Computed values

Formula	Space group	System	Theory	Remark	Result	experimental value
CsCl-type LiHg	Pm-3m	-	DFT-r2SCAN	-	magnetic moment 0.00 μ_B/atom	-
B1 calcium sulfide	-	-	HSE06+D3	-	computed band-gap energy 3.29 eV	band gap 4.4 eV (indirect)
calcium-ferrite-type CaGa2O4	-	ion: Cu, by: interstitial, directions: 1	HSE06 (on a learned potential's structures, which DFT didn't relax again where its forces were small, with any size correction from that potential's own relaxations, and in HSE06's lattice)	-	HSE06-calculated migration energy Em of Cu_i along the easiest route 0.42 eV	-
Lu5Tl4B8	R-3m	-	r2SCAN+rVV10	-	magnetic moment 0.00 μ_B/atom	-
TiWC	P4/nmm	dilute Cu solute	DFT-r2SCAN	-	solution energy of Cu 1.02 eV; Cu solution enthalpy at saturation 1.02 eV; relaxation volume of the Cu solute -4.4 Å³; heat of solution at saturation minus that from the element 0.00 eV	-
hexagonal CaNi4B	#191	-	DFT-r2SCAN	-	bulk modulus B0 151 GPa	-
monoclinic ordered AgGa1.5Al0.5O4H	#6	-	DFT-HSE06	-	computed band-gap energy 3.11 eV	-
trigonal ScTe3	#164	(0001) face	r2SCAN+D4	-	VBM depth below vacuum 5.69 eV	-
tetragonal ZrNbN2	#129	(110) face	DFT-r2SCAN	-	WF 2.51 eV	-
orthorhombic titanium oxysulfate	#62	(011) face	DFT-r2SCAN	-	E_surf 0.45 J/m^2	-
Ag3O(SO4)	Cc	-	DFT-r2SCAN	the magnetic order is undecided	maximum magnetic moment on an individual atom 0.33 μB; μ0M 0.00 T; energy of the lowest non-ferromagnetic order relative to the ferromagnetic state 0.0 meV per magnetic atom	-
tetragonal La2Zn4ThO4S5	#115	-	DFT-r2SCAN	-	volume 18.6 A^3/atom	-
orthorhombic Pb2GeO6	#60	-	DFT-r2SCAN	-	shear modulus of elasticity 72 GPa; elastic modulus 188 GPa	-
monoclinic KLiCuPO4	#4	-	DFT-HSE06	-	magnetic moment 0.00 μ_B/atom	-
Na2GeO3	Cmc21	-	DFT-r2SCAN	-	volume 13.7 A^3/atom	volume 13.78 Å³/atom (diffraction)
Ta2Co3Rh3	Im-3m	(100) surface	DFT-r2SCAN	-	E_surf 2.70 J/m^2	-
monoclinic Na2ScInSe4	#10	-	DFT-r2SCAN	-	density 4.59 g cm⁻³; energy above the convex hull of competing phases 17 meV/atom; cohesive energy (E_coh) 3.75 eV per atom	-
monoclinic Dy2O3	C2/m	-	DFT (LDA)	-	shear modulus of elasticity 73 GPa; elastic modulus 192 GPa	Dy2O3 (Ia-3): shear modulus 65 GPa (ceramic, 298 K, extrapolated to zero porosity), Young's modulus 160 GPa (ceramic)
orthorhombic ScPt2In2	#59	-	DFT-r2SCAN	-	computed band-gap energy 0.00 eV	-
tetragonal ordered Ge0.2Si0.8C	#82	-	DFT-r2SCAN	-	r2SCAN high-frequency relative permittivity 6.74	-
NaSr3SiS3	Pban	-	DFT-HSE06	-	computed Eg^dir 1.76 eV; computed Eg (with SOC) 1.53 eV	-
TlAl7Cr7GeSb8O48	Cmm2	-	r2SCAN+U	-	E_form -2.17 eV per atom	-
orthorhombic KCuZrS3	#63	-	DFT-r2SCAN	-	density 3.71 g cm⁻³; energy above the convex hull of competing phases -73 meV/atom; cohesive energy (E_coh) 4.71 eV per atom	-
monoclinic CmAs23Te12Se24	#8	-	r2SCAN+rVV10	-	E_form -0.16 eV per atom	-
tetragonal In3Ti8O4Te8	#123	-	DFT-r2SCAN	-	density 5.44 g cm⁻³; energy above the convex hull of competing phases 40 meV/atom; cohesive energy (E_coh) 4.64 eV per atom; density of states at the Fermi energy 0.25 per eV per atom	-
PN2H	P212121	(100) surface	DFT-r2SCAN	-	semilocal ionization energy 4.88 eV; semilocal electron affinity χ = E_vac − EC -0.53 eV	-
TiP-type zirconium monoarsenide	-	-	DFT-r2SCAN	-	E_form -1.33 eV per atom	-
Sc4Ru7As6	Im-3m	-	DFT-r2SCAN	the magnetic order is undecided	maximum magnetic moment on an individual atom 0.10 μB; μ0M 0.03 T; unsigned degree of spin polarisation at EF 26 %; energy of the lowest non-ferromagnetic order relative to the ferromagnetic state 0.0 meV per magnetic atom	-
rhombohedral CsZr3N4	#166	-	DFT-r2SCAN	-	bulk modulus B0 149 GPa	-
tetragonal AgBiF4	#123	(100) face	DFT-r2SCAN	-	E_surf 0.40 J/m^2	-
Pd3Au3Hg2Cd5	C2/m	-	DFT-r2SCAN	-	bulk modulus B0 101 GPa	-
Mg2AuI5	C2/m	ion: Mn2+	a hybrid's calculation of manganese's light (HSE06 ΔSCF on r2SCAN+U's structure, scaled to measurement)	-	Mn²⁺ emission energy 1.86 eV	-